Simulation summary

Co4PtPd2Ni3 (space group P4mm); PBEsol+SOC; magnetic moment per atom: 0.98 μB per atom
Au2Ga2C3 (space group R3m); PET-MAD-S 1.6 (machine-learned potential); heat of formation: 1.07 eV atom⁻¹
VZrCN (space group P4mm); PET-OMat-S (machine-learned potential); cell volume per atom: 11.0 Å^3/atom
Cs2Sn2STe2 (space group C2/m); PBEsol; cell volume per atom: 39.6 Å^3/atom
BaYCu2Ge2 (space group P-3m1); r2SCAN; a: 4.349 Å; c-axis length: 8.125 Å; crystal density: 6.221 g/cm3; avg. NN distance r_NN: 2.745 Å
CdSbO2F (space group P2_1/m); vdW-DF2; cell volume per atom: 17.4 Å^3/atom
C2H2N4O12 (space group P2_1/c), ε_biax = +2.4% in the (010) plane; r²SCAN+D3(BJ); cell volume per atom: 11.6 Å^3/atom [lab value: unstrained C2H2N4O12 (P21/c): volume 11.43 Å³/atom (173 K, diffraction)]
YPt2B2C (space group I4/mmm), uniaxial ε_[001] = +2%, ε_⊥ = 0; r2SCAN; DOS within ~0.2 eV of E_F: 0.350 states/eV per atom; total energy per atom referenced to zero strain: 6.058 meV per atom; applied uniaxial stress (σ > 0 for tension): 7.442 GPa
MoCo2 (space group I4_1/amd), constrained to the TaCo2 lattice; PBEsol; DOS within ~0.4 eV of E_F: 1.295 states/eV per atom; spin polarization near E_F: 1.54 %; largest local spin magnetic moment μ_spin: 0.378 μ_B
C10H8Br2Cl2N2Pd (space group P-1); r²SCAN+D3(BJ); minimum optical phonon frequency ω_min at the Γ point (imaginary modes negative): 40.76 cm-1
Nb3TiSi2Sn2 (space group P-6m2); r2SCAN; a: 3.630 Å; c-axis length: 26.71 Å; crystal density: 6.757 g/cm3; avg. NN distance r_NN: 2.593 Å
CoPtNi2Si4 (space group Pm), uniaxial strain ∥ [100]: -2%; r2SCAN; a: 5.104 Å; lattice parameter b: 3.402 Å; c-axis length: 5.763 Å; crystal density: 8.030 g/cm3; avg. NN distance r_NN: 2.287 Å; shortest center-to-vertex distance in the Co coordination polyhedron: 2.288 Å